Calculated properties

1. SnPbK2ICl5 [#47]: HSE06 theoretical smallest direct gap 1.808 eV
2. hexagonal-diamond Ge [P63/mmc]: PBE lattice constant a 4.056 Å, lattice constant c 6.690 Å, density 5.061 g/cm³, mean distance to the nearest neighbour 2.488 Å, shortest distance from Ge to its first shell of neighbours 2.488 Å, longest distance from Ge to its first shell of neighbours 2.504 Å [measured: Ge (Fd-3m): density 5.33 g/cm³ (300 K); Ge (P63/mmc): a = 3.986, c = 6.577 Å (nanostructure, synchrotron X-ray diffraction)]